Simulation summary

compound & symmetry & system & functional & result & measured \\
\hline
MgSiO₃ & C2/m, #12 & +1.5% biaxial strain in the (100) plane & RPBE & calculated smallest direct gap 4.949 eV & unstrained MgSiO3 (enstatite, Pbca): band gap = 8.8 eV (300 K, normal-incidence specular reflectance) \\
In₂Sc₂YN₅ & R3m, #160 & - & MACE-MPA-0 (machine-learned potential) & volume 12.8 Å³/atom & - \\
Co₂FeAs₂O₉ & I4cm, #108 & - & PBE+U & volume 14.8 Å³/atom & - \\
ordered Zr₀.₅Ti₀.₅O₂ & Cmmm, #65 & +1% biaxial strain in the (001) plane & HSE03 & calculated electronic band gap 3.31 eV & unstrained Zr0.5Ti0.5O2 (alloy, Pbcn): band gap = 3.65 eV (diffuse reflectance at room temperature) \\
InSbNi₂O₆ & R3, #146 & -3% biaxial strain in the (0001) plane, other dimensions held & GGA-PBEsol & net magnetization 0.00 μB/atom & - \\
TlCl & Cmcm, #63 & - & HSE06@PBE & calculated electronic band gap 2.90 eV & TlCl (Pm-3m): band gap = 3.22 eV (indirect) \\
ordered Ge₀.₈₇₅Sn₀.₁₂₅ & Amm2, #38 & - & GFN1-xTB (tight binding) & density of states within about 0.2 eV of the Fermi energy 0.028 states/eV per atom & - \\
RhSn & P213 & +1% uniaxial strain along [110] & r2SCAN meta-GGA & energy difference ΔE with respect to the unstrained lattice 0.820 meV/atom; uniaxial tensile stress (negative in compression) 1.612 GPa & - \\
Co & Fm-3m & - & GGA-PBEsol & density of states within about 0.2 eV of the Fermi energy 1.142 states/eV per atom; mean magnitude of the group velocity on the Fermi surface 3.742 10⁵ m/s; spin polarization near the Fermi level -73.83 %; VRH shear modulus G 113.7 GPa; VRH Young's modulus 294.1 GPa; single-crystal elastic constant C11 326.4 GPa & Young's modulus = 199.7 GPa (β (fcc), 298 K), C11 = 225 GPa (298 K); Co (P63/mmc): shear modulus = 76.3 GPa \\
Rh2NiCu & Cm & -1.5% uniaxial strain along [100] & PET-OMat-S (machine-learned potential) & energy difference ΔE with respect to the unstrained lattice 1.611 meV/atom; uniaxial tensile stress (negative in compression) -2.685 GPa & - \\
CuPt₃ & P6̄m2, #187 & - & GGA-PBEsol & ρ 18.84 g cm⁻³; ⟨dNN⟩ 2.652 Å; lattice constant a 2.706 Å; c-axis length 9.017 Å; average distance from the Pt site to its 12 nearest neighbors 2.743 Å & - \\
W₃VCN₃ & P3m1, #156 & - & PET-MAD-S 1.6 (machine-learned potential) & ΔEf -0.44 eV/atom & - \\
Sn₃Co₇Au₂ & P3m1, #156 & - & WC & net magnetization 0.72 μB/atom & - \\
ordered W₀.₅Mo₀.₅S₂ & - & sheet & HSE06@PBE & E_vac − E_CBM 3.60 eV & - \\
ordered BeTe₀.₂₅Se₀.₇₅ & P4̄3m, #215 & - & MACE-MPA-0 (machine-learned potential) & volume 19.0 Å³/atom & - \\
SnCaHf2O6 & Amm2 & - & SevenNet-0+D3(BJ) (machine-learned potential) & lowest Γ-point phonon frequency excluding acoustic modes (imaginary reported as negative) -89.57 cm-1 & - \\